compound; space group; case; theory; enthalpy of formation [eV per atom]; observed
β-BaZn2As2; -; -; r²SCAN; -0.81; -
Hf6RuBe22; Fm-3m, no. 225; -; r²SCAN; -0.24; -
FeRh2Zn; Fm-3m, no. 225; -; r²SCAN; -0.40; -
cubic lanthanum titanium trioxide; Pm-3m, no. 221; -; r²SCAN; -3.46; -
Re2Al; I4/mmm; -; r²SCAN; -0.31; -
BaAu2H2; R3m; -; GGA-PBEsol; -0.39; -
MgCdPb; P4mm, no. 99; -; r²SCAN; -0.04; -
AgGeBr3; R3c, no. 161; -; r²SCAN+rVV10; -0.49; -
HgSb2S4; C2/m, no. 12; -; r²SCAN+rVV10; -0.25; -
silver tetrachloroaurate; I-4, no. 82; -; optB86b-vdW; -0.48; -
LiHf3N4; R-3m, no. 166; -; r²SCAN; -1.75; -
lithium potassium tungstate; P6_3, no. 173; -; r²SCAN; -2.39; -
palladium disulfide; Pbca, no. 61; -; HSE; -0.40; formation enthalpy -81.2 kJ/mol, or -0.281 eV/atom (298 K)
LiZnGa; Imm2, no. 44; -; GGA-PBEsol; -0.19; -
Bi5CuS8; C2/m, no. 12; -; r²SCAN+rVV10; -0.41; -
Hg3ZrTe2Br6; R-3m, no. 166; no spin; r²SCAN+rVV10; -0.92; -
ZnSb2O3Cl2; R32, no. 155; -; r²SCAN+D4; -1.38; -
NaSnP; P63mc; -; r²SCAN+rVV10; -0.36; -
K3Au3As2; R-3m, no. 166; -; r²SCAN+rVV10; -0.54; -
TaPdAu; Pmmm, no. 47; -; r²SCAN; -0.31; -
Tc2Ir3Pt; Amm2, no. 38; -; r²SCAN; -0.20; -
LuHg2; P6/mmm, no. 191; -; r²SCAN+rVV10; -0.41; -
KAg3O2; Fd-3m, no. 227; -; r²SCAN; -0.41; -
chromium phosphide; Pnma, no. 62; -; r²SCAN; -0.57; formation enthalpy -0.643 eV per atom (give or take 0.044, at 298 K, by chemical transport)